Simulation summary

Calculations on the formation of CCCC* and C2* from open-chain C6* on CoAl(110) terminated with both Al and Co atoms (chain-C6: a chain of bare carbon atoms) with optB88-vdW//rev-vdW-DF2 (remark: not checked against measurements; the program warned about an electronic state) yield a reaction energy with each species adsorbed separately of 0.08 eV.
Calculations on the formation of SiH$_3$* and H* from SiH$_4$* on the Co/Si-terminated CoSi(100) slab with Co preadsorbed at an areal density of 20.5 nm⁻² (A = 1.17 nm²) with optB88-vdW//rev-vdW-DF2 (remark: the same calculation in rev-vdW-DF2 missed its lab check on clean surfaces' barriers; it may split as it lands; the barrier may be too low, as DFT didn't follow the whole path) yield a reaction barrier measured from the adsorbed reactant of 0.01 eV.
Calculations on the complex formed by Y replacing Al and the Al vacancy in w-AlN (μ$_{tot}$(q = +1) = 2 μB, μ$_{tot}$(q = 0) = 3 μB, q = 0 in a metastable atomic configuration) with DD-r2SCAN (remark: the same atoms are lower as another defect; a lower electronic state was found; such values missed their lab check) yield a classical (Franck-Condon) emission energy for radiative electron capture at charge +1 of 1.61 eV, a vertical absorption energy for exciting an electron from the defect at charge 0 to the conduction band of 4.14 eV, a classical (Franck-Condon) emission energy for radiative hole capture at charge 0 of 2.51 eV and a Franck-Condon photoionization energy for hole release from charge +1 of 5.04 eV.
Calculations on the dissociation of adsorbed PF into adsorbed F and P on Si-terminated tetragonal MoSi$_2$(112) with harmonic transition-state theory on RPBE//rev-vdW-DF2 (remark: the surface itself rearranges) yield a log10 of the backward rate constant in site⁻¹ s⁻¹ at 300 °C and unit coverages of -6.5.
With RPBE on PBEsol geometries, we obtain for Ag on Ir's site at the 1/2⟨110⟩ edge dislocation in Ir [Fm$\bar{3}$m] (1/2⟨110⟩(111) slip system, dislocation line along ⟨112⟩, one defect every 9.4 Å along the dislocation) (remark: the same calculation in r2SCAN missed its lab check in other metals) a defect–dislocation binding energy, positive for attraction of 0.92 eV.
Calculations on a free-standing 0.83 nm diameter [110] nanowire of Ta [Im$\bar{3}$m] (14 atoms per unit cell) with r²SCAN (remark: not checked against measurements; magnetic here, unlike the bulk, perhaps spuriously) yield an excess energy with respect to bulk at 0 K of 1.582 eV atom⁻¹ and a surface excess energy based on nominal area at 0 K of 2.91 J/m2.
With RPA@PBEsol//r2SCAN+rVV10, we obtain for SiH4 adsorbed on Si(111), with one Cl on each top Si atom (coverage 0.87 per nm², intact) (remark: not checked against measurements) an adsorption energy, defined as E(adsorbate/surface) − E(surface) − E(free adsorbate) of -0.11 eV.
Calculations on YRh$_2$Si$_2$ [I4/mmm] with r²SCAN yield a lattice parameter a of 4.0409 angstrom and a lattice constant c of 9.9516 angstrom. When it is measured, a = 4.018, c = 9.897 Å (powder, X-ray diffraction).